First-principles data

| Crystal | Symmetry | Theory | Remark | Net moment [μB per atom] | experiment |
|---|---|---|---|---|---|
| TiAu4 | I4/m, no. 87 | GGA-PBE | - | 0.00 | - |
| Ca2MnN2 | I4/mmm, no. 139 | r²SCAN+rVV10 | - | 0.00 | - |
| SrMoN2 | P4/nmm, no. 129 | r²SCAN | - | 0.00 | - |
| Bi2O(SO4)Cl2 | C2/c | r²SCAN | - | 0.00 | - |
| Cs3NaPd2H4 | Cmcm, no. 63 | r²SCAN | - | 0.00 | - |
| Sc3Co2CuC3 | Cccm | r²SCAN | - | 0.00 | - |
| Gd2Y4O9 | C2/m, no. 12 | GGA-PBE | - | 0.00 | - |
| LaHgCd | P63/mmc, no. 194 | r²SCAN+rVV10 | the magnetic order is undecided | 0.08 | - |
| cubic barium difluoride | Fm-3m, no. 225 | r²SCAN0 | - | 0.00 | - |
| zircon-type yttrium orthoarsenate | I41/amd, no. 141 | GGA-PBE | - | 0.00 | - |
| C2N2S | Cm | r²SCAN+D4 | - | 0.00 | - |
| Cs2NaInP2 | Ibam, no. 72 | HSEsol | - | 0.00 | - |
| DyAgSb2 | P4/nmm, no. 129 | r²SCAN | 4f moments left out | 0.00 | saturation moment per atom = 2.525 μB (in a saturating field, in the basal plane, 2 K, magnetisation) |
| KNiH3 | Pm-3m | r²SCAN+rVV10 | - | 0.00 | - |
| IrPSe | R3, no. 146 | r²SCAN | - | 0.00 | - |
| LiAu3Pb3Bi | P63mc, no. 186 | r²SCAN | - | 0.00 | - |
| thallous chloride | Fm-3m, no. 225 | r²SCAN | - | 0.00 | - |
| LiNi2B | R-3m, no. 166 | r²SCAN | - | 0.00 | - |
| CrCoB | Ima2 | GGA-PBE | - | 0.00 | - |
| LuWN3 | P212121, no. 19 | r²SCAN+rVV10 | - | 0.00 | - |
| half-Heusler HoPtSb | - | r²SCAN | 4f moments left out | 0.00 | - |
| Li4TiV3O8 | C2/m | r²SCAN+U | - | 0.00 | - |
| U3Pt3Ga8 | Imm2, no. 44 | r²SCAN | - | 0.00 | - |
| LiRhF6 | R-3, no. 148 | r²SCAN | - | 0.00 | - |
| K2HgCoO4 | C2, no. 5 | r²SCAN+U | - | 0.00 | - |
| Co3Ni2Zn | C2/m, no. 12 | r²SCAN+rVV10 | - | 1.05 | - |
| lanthanum oxide iodide | P4/nmm, no. 129 | r²SCAN | - | 0.00 | - |
| LiGe2ICl4 | C2, no. 5 | rev-vdW-DF2 | - | 0.00 | - |
| Sr2CrRuO6 | R-3, no. 148 | PBE+U | - | 0.00 | - |
| ThTi2N4 | Pna21 | r²SCAN | - | 0.00 | - |
| Li3NiH5 | P4/mmm, no. 123 | r²SCAN | - | 0.00 | - |
| KAu3S2 | P63/mmc, no. 194 | HSEsol | - | 0.00 | - |